Computed values

Task: estimate the r²SCAN result for CaMn2As2 (P-3m1).
Answer: largest atomic moment 4.05 μB, magnetisation 0.00 T and lead of parallel spins over the best other order -329 meV per magnetic atom

Q: What does r²SCAN give for the (40-1) surface of Pd13Te2 (C2/m)?
A: The surface energy is 1.2 J/m2.

Q: What does Meep, on r2SCAN+rVV10 with the gap of HSE06 give for Cu3In3O8 (P2_1/c)?
A: The wire-grid extinction ratio at 365 nm is 9.6 dB and the wire-grid transmittance at 365 nm is 72 %.

Task: estimate the r²SCAN result for Zn4Se3S (P-43m).
Answer: shear modulus 31 GPa and Young's modulus 81 GPa

Task: estimate the r²SCAN result for the La4C5Cl2 (201) surface (C2/m).
Answer: work function 2.6 eV

Task: estimate the r²SCAN result for the (212) surface of L10 MnPd (P4/mmm).
Answer: surface energy 1.9 J/m2

Q: What does AMSET without the carriers' screening of phonons (r2SCAN's bands fitted to HSE06's, with spin-orbit coupling) give for Ag2AlBSe4 (I-4)?
A: The mobility of electrons at 600 K by AMSET is 133 cm²/(V s), the Seebeck coefficient with 10¹⁹ electrons per cm³ at 600 K by AMSET is -175 μV/K, the mobility of electrons at 600 K by AMSET along the second-best axis is 126 cm²/(V s), the rate at which polar phonons scatter electrons in the pure crystal at 600 K is 65.1 per ps, the share of polar phonons in the pure crystal's scattering of electrons at 600 K is 90 % and the conductivity with 10¹⁹ electrons per cm³ at 600 K by AMSET is 158 S/cm.

Q: What does r²SCAN give for hexagonal Fe7C3?
A: The bulk modulus is 246 GPa.
Measurements on it find a bulk modulus of 201 GPa (hexagonal, ferromagnetic, 300 K, powder XRD in diamond-anvil cell and multi-anvil press).

Task: estimate the r²SCAN result for LaZrTa3O11 (C2).
Answer: magnetic moment 0.0 μB/atom

Task: estimate the r²SCAN result for ThPd4 (P4/m).
Answer: volume 18 Å³/atom

Task: estimate the r²SCAN result for FeB-type hafnium monosilicide (Pnma) (remark: metallic, and in good metals electrons carry most of the heat).
Answer: electronic thermal conductivity by Wiedemann Franz at 300 K 41.00 W/(m K), Debye mean of the sound speeds 3.53 km/s, highest sound speed in any direction 5.87 km/s, lowest sound speed in any direction 2.64 km/s, acoustic impedance of a polycrystal 55.3 MRayl and least lattice thermal conductivity at 300 K by Cahill's model 0.89 W/(m K)

Q: What does r²SCAN give for AgZn2InTe4 (I-4) (temperature: 300)?
A: The lattice thermal conductivity along c at 300 K by the Boltzmann equation in r2SCAN is 3.74 W/(m K).

Q: What does r2SCAN+rVV10 give for In3Te2 (P-3m1)?
A: The shear modulus is 7 GPa and the Young's modulus is 18 GPa.

Q: What does HSEsol give for In4SnSe8 (R3m)?
A: The volume is 26 Å³/atom.

Task: estimate the r²SCAN result for KSn (I4_1/acd).
Answer: volume 38 Å³/atom
Experiment gives KSn (I41/acd) a volume of 37.93 Å³/atom (295 K, diffraction).

Q: What does r²SCAN give for BeZnSi2As4 (I-4)?
A: The formation energy is -0.3 eV/atom.

Q: What does r2SCAN+rVV10 give for the GaAlP2 (100) surface (P-4m2)?
A: The surface energy is 1.1 J/m2.

Q: What does r2SCAN+rVV10 give for Na2TeO4 (sodium tellurate(VI)) (P2_1/c)?
A: The magnetic moment is 0.0 μB/atom.

Task: estimate the Boltzmann equation in r2SCAN, with Sr's mass set to 137.3 result for SrCa2O3 (P-3m1) (temperature: 300, mass of: Sr, mass: 137.3).
Answer: share of the lattice thermal conductivity that is tunnelling between modes at 300 K by the Boltzmann equation in r2SCAN, with one element's mass changed 2.95 %, share of the heat-carrying phonons' scattering that is by four-phonon collisions at 300 K by the Boltzmann equation in r2SCAN, with one element's mass changed 6.6 %, free path beyond which half of the heat is carried at 300 K by the Boltzmann equation in r2SCAN, with one element's mass changed 29.7 nm, lattice thermal conductivity along a at 300 K by the Boltzmann equation in r2SCAN, with one element's mass changed 8.99 W/(m K), lattice thermal conductivity along b at 300 K by the Boltzmann equation in r2SCAN, with one element's mass changed 8.99 W/(m K) and lattice thermal conductivity along c at 300 K by the Boltzmann equation in r2SCAN, with one element's mass changed 6.27 W/(m K)

Task: estimate the r²SCAN result for Cd4MnTe5 (I-4).
Answer: volume 34 Å³/atom

Q: What does r²SCAN give for SnSi3O8 (P3_221)?
A: The electrons' distance to the next band at their edge is 1.03 eV, the holes' least distance to the next band, among the states near their edge is 0.00 eV, the hole mass in the lightest direction is 4.66 mₑ, the hole mass in the heaviest direction is 24.29 mₑ, the distance from the holes' edge to the other spin's is 0.00 eV and the holes' distance to the next band at their edge is 0.07 eV.

Task: estimate the r2SCAN+DMFT at 600 K with a fixed double counting result for MnCo (Pm-3m).
Answer: paramagnet's power factor at 600 K by DMFT 3.6 μW/(cm K²)

Q: What does DD-r2SCANH with spin-orbit coupling give for Sr3Al2As4 (C2/c)?
A: The calculated band gap is 2.0 eV.

Task: estimate the r2SCAN+rVV10 result for YScO3 (yttrium orthoscandate) (Pnma).
Answer: formation energy -3.9 eV/atom